Formula, Space group, Case, Method, Remark, Result, expt.
Mn3 Se1 Te3 Zn1, P3m1, -, DFT (r2SCAN), -, largest atomic spin magnetic moment 4.491 μB; median energy of optical excitations 4.955 eV, -
I1 O1 Y1, R-3m, "+2.4% biaxial strain in the (0001) plane, other dimensions held", SevenNet-l3i5+D3(BJ) (machine-learned potential), -, E(ε) − E(0) 10.22 meV per atom; mean in-plane normal stress in the tension-positive convention 2.756 GPa, -
Ge1 P1 Rh2 Y1, I4mm, -, DFT (PBEsol), -, theoretical energy gap 0.00 eV, -
P1 Sb1 Te1, P4/nmm, -, rVV10, -, ΔEf 0.30 eV per atom, -
C4 Cu4 Lu3 Y1, Amm2, -, SevenNet-l3i5 (machine-learned potential), -, cell volume per atom 15.5 Å³ per atom, -
Al4 Cu2 Nb1 W1, C222, C222 order, hybrid DFT (HSE06), doubtful: it includes the strain energy of another functional's geometry, energy difference ΔE with respect to the C2 ordered configuration -1.057 meV per atom, -
Mn3Sn2, Pnma, -, HSE12, -, magnetic moment per atom 2.55 μB per atom, -
Br4 I1 Tl5, C2/m, -1.5% biaxial strain in the (001) plane, DFT (r2SCAN), -, cell volume per atom 38.0 Å³ per atom, -
As1 B1 Cl5 Ge1 H3 Si1, P2_1/m, at 1 GPa, DFT (LDA), -, harmonic average of the effective mass of holes over crystal directions 1.215 m_e, -
Ag1 Au4 Ba2 Sb3, P-4m2, -, optB88-vdW, -, average DOS within approximately ±0.2 eV of the Fermi level 0.289 states/eV per atom, -
Ta2Cr3C2N3, P3m1, -1.5% biaxial strain in the (0001) plane, DFT (PBEsol), -, cell volume per atom 9.0 Å³ per atom, -
In3 S4, Cmmm, -2% uniaxial strain along [010], DFT (PBEsol), -, cell volume per atom 22.1 Å³ per atom, unstrained In3 S4 (Fd-3m): volume 22.02 Å³/atom (diffraction)